| Formula | Symmetry | Case | Method | Remark | Maximum zone-center phonon frequency (no LO-TO splitting) [cm⁻¹] | observed |
|---|---|---|---|---|---|---|
| iron monosilicide | No. 191 | - | HSE06 | doubtful; without LO-TO splitting | 417 | FeSi (cubic B20, P213): highest zone-centre phonon = 436 cm⁻¹ (Raman scattering) |
| Au1 O6 Sr2 Y1 | No. 225 | lattice fixed to that of Ba2YAuO6 | r²SCAN | without LO-TO splitting | 733 | - |
| O2 S3 Sb2 Sr2 | No. 12 | (001) in-plane biaxial strain of +2.4%, no out-of-plane cell relaxation | r²SCAN | without LO-TO splitting | 641 | - |
| Bi1 Ti1 Zr1 | No. 139 | - | GGA-PBEsol | without LO-TO splitting | 239 | - |
| Ga1 Hf2 Mn3 | No. 166 | -0.5% equibiaxial strain in (0001) | GGA-PBEsol | without LO-TO splitting | 351 | - |
| Be1 Ca1 O4 Zn2 | No. 121 | - | GGA-PBEsol | without LO-TO splitting | 693 | - |
| K2Mg2Si2O7 | P-31m | - | MACE-MPA-0 (machine-learned potential) | without LO-TO splitting | 885 | - |
| Co2 In3 Mn1 | No. 65 | - | GGA-PBEsol | without LO-TO splitting | 262 | - |
| La2 Mn2 O3 Te2 | No. 139 | - | Hartree-Fock | without LO-TO splitting | 474 | - |
| Au1 Ga6 La1 | No. 123 | - | PET-OMAD-S (machine-learned potential) | without LO-TO splitting | 247 | - |
| V4Si3GeS4 | I-42m | - | rVV10 | without LO-TO splitting | 480 | - |
| Al1 N4 Sc2 Y1 | No. 166 | - | r²SCAN | without LO-TO splitting | 686 | - |
| Ir1 Li1 S2 | No. 156 | - | GGA-PBEsol | without LO-TO splitting | 424 | - |
| In2Al2AsSb3 | P3m1 | - | r²SCAN | without LO-TO splitting | 347 | - |
| cadmium selenide | No. 160 | - | PET-MAD-S 1.6 (machine-learned potential) | without LO-TO splitting | 200 | - |
| LaFe2SiP | I4mm | - | HSE06 | without LO-TO splitting | 431 | - |
| Ba1 Hf1 O6 Pb2 | No. 99 | - | GGA-PBEsol | without LO-TO splitting | 685 | - |
| Be1 P1 Rb1 | No. 194 | - | PET-OMAD-S (machine-learned potential) | without LO-TO splitting | 591 | - |
| cubic barium disilicide | - | uniaxial strain ε = +1.5% along [001] | vdW-DF3-opt2 | without LO-TO splitting | 353 | BaSi2 (orthorhombic, Pnma): highest zone-centre phonon = 486 cm⁻¹ (film, Raman microscopy) |
| In2Al2P3As | R3m | -1% uniaxial strain along [0001] | r²SCAN | without LO-TO splitting | 449 | - |
| Rh7 W1 | No. 225 | - | GFN1-xTB (tight binding) | without LO-TO splitting | 220 | - |
| Ca1 Li1 Lu1 S3 | No. 12 | - | GGA-PBEsol | without LO-TO splitting | 425 | - |
| magnesium silicon arsenide | No. 33 | - | GGA-PBEsol | without LO-TO splitting | 400 | - |
| ZrAuZn4 | P6/mmm | - | SevenNet-l3i5 (machine-learned potential) | without LO-TO splitting | 217 | - |